Calculated properties

According to PW91, HZO (P-4m2, tetragonal) (-3% uniaxial deformation along [001]) has a volume of 11.1 Å³/atom. At the PET-OMat-S (machine-learned potential) level, IrHf2NbO8 (Cmm2, orthorhombic) (+1.2% uniaxial deformation along [100]) shows a volume of 12.3 Å³/atom. At the DFT-PBE level, Bi2Se (P-3m1, trigonal) (+2% (10-10) biaxial strain) shows a volume of 32.5 Å³/atom. At the MACE-MPA-0+D3(BJ) (machine-learned potential) level, GeTi2O6 (C2, monoclinic) shows a volume of 16.6 Å³/atom. At the DFT (LDA) level, Sc2Ge2Te5 (P-3m1, trigonal) shows a volume of 27.1 Å³/atom. According to rev-vdW-DF2, Pb3SO6 (Cmcm, orthorhombic) has a volume of 18.1 Å³/atom. In experiments on Pb3SO6 (P21/m), the volume is 16.23 Å³/atom (diffraction). At the DFT-PBEsol level, PbSnNb2O6 (P4/mmm) shows a volume of 13.1 Å³/atom. According to PET-OMAD-S (machine-learned potential), Mg4SSeTe2 (P1, triclinic) has a volume of 28.5 Å³/atom. At the DFT-PBEsol level, RuCoAl2 (P4mm, tetragonal) shows a volume of 12.3 Å³/atom. At the DFT-PBE level, CdZnTe2 (P3m1, trigonal) (+1.5% uniaxial deformation along [11-20]) shows a volume of 33.0 Å³/atom. According to DFT-r2SCAN, TiTaVSi6 (P2, monoclinic) has a volume of 13.7 Å³/atom. At the DFT-PBE level, Sc2VCrC4 (Pmmn) shows a volume of 10.5 Å³/atom. According to r²SCAN+D3(BJ), platinum disulfide (P63/mmc, hexagonal) has a volume of 18.2 Å³/atom. In experiments on PtS2 (P-3m1), the volume is 18.26 Å³/atom (diffraction). At the CHGNet 0.3.0 (machine-learned potential) level, NaLiMn3O6 (C2, monoclinic) shows a volume of 11.3 Å³/atom. According to BKS (force field), silica (Cc, monoclinic) (-2.4% uniaxial deformation along [010]) (remark: doubtful: it relaxed to a cell whose proportions differ from the given one's by over 8%) has a volume of 14.2 Å³/atom. When unstrained SiO2 (Cc) is measured, the volume is 14.74 Å³/atom (diffraction). At the DFT-PBEsol level, CsTlF3 (Fm-3m) (+1.6% biaxial strain in the (110) plane) shows a volume of 21.4 Å³/atom. At the SevenNet-l3i5 (machine-learned potential) level, AgAl4 (P-6m2, hexagonal) shows a volume of 16.7 Å³/atom. According to MACE-MPA-0 (machine-learned potential), Sc3CoC4 (Immm, orthorhombic) has a volume of 11.1 Å³/atom. Experimentally, it has a volume of 11.11 Å³/atom (293 K, diffraction). According to GFN1-xTB (tight binding), Ge5Si3 (P3m1, trigonal) (+1.2% uniaxial deformation along [1-100]) has a volume of 23.5 Å³/atom. At the PET-MAD-S 1.6 (machine-learned potential) level, In2PSb (R3m, rhombohedral) shows a volume of 30.1 Å³/atom. At the DFT-PBEsol level, Ge6Sn2Se7Te (Pm) (+1.5% biaxial strain in the (001) plane) shows a volume of 23.8 Å³/atom. At the MACE-MPA-0 (machine-learned potential) level, PtIr (P-3m1, trigonal) shows a volume of 15.1 Å³/atom. At the DFT-PBEsol level, CaTi2S4 (P2/m, monoclinic) shows a volume of 19.2 Å³/atom. At the PET-MAD-S 1.6 (machine-learned potential) level, InGaAlP3 (P3m1, trigonal) shows a volume of 22.1 Å³/atom. According to optB88-vdW, CdSnSb2 (I-42d) (+0.75% biaxial strain in the (001) plane) has a volume of 37.1 Å³/atom. At the GFN1-xTB (tight binding) level, MoSSe (P63mc, hexagonal) (remark: doubtful: it relaxed to a cell whose proportions differ from the given one's by over 8%) shows a volume of 18.9 Å³/atom. At the SevenNet-0 (machine-learned potential) level, MoCoNi2 (Pmmm) (remark: not the ground state) shows a volume of 12.0 Å³/atom. At the DFT-PBEsol level, LaPdRuSn2 (I-4m2, tetragonal) shows a volume of 21.9 Å³/atom. At the DFT-PBE level, strontium bromide iodide (P4/nmm, tetragonal) shows a volume of 39.1 Å³/atom. According to DFT-r2SCAN, TiTa5Ru6 (P2/m) (-3% biaxial strain in the (010) plane) has a volume of 15.1 Å³/atom. At the SevenNet-0 (machine-learned potential) level, GeSnO4 (C2) shows a volume of 19.4 Å³/atom. At the DFT-PBEsol level, WTiO4 (Cmmm, orthorhombic) (+0.8% uniaxial deformation along [010]) shows a volume of 10.8 Å³/atom.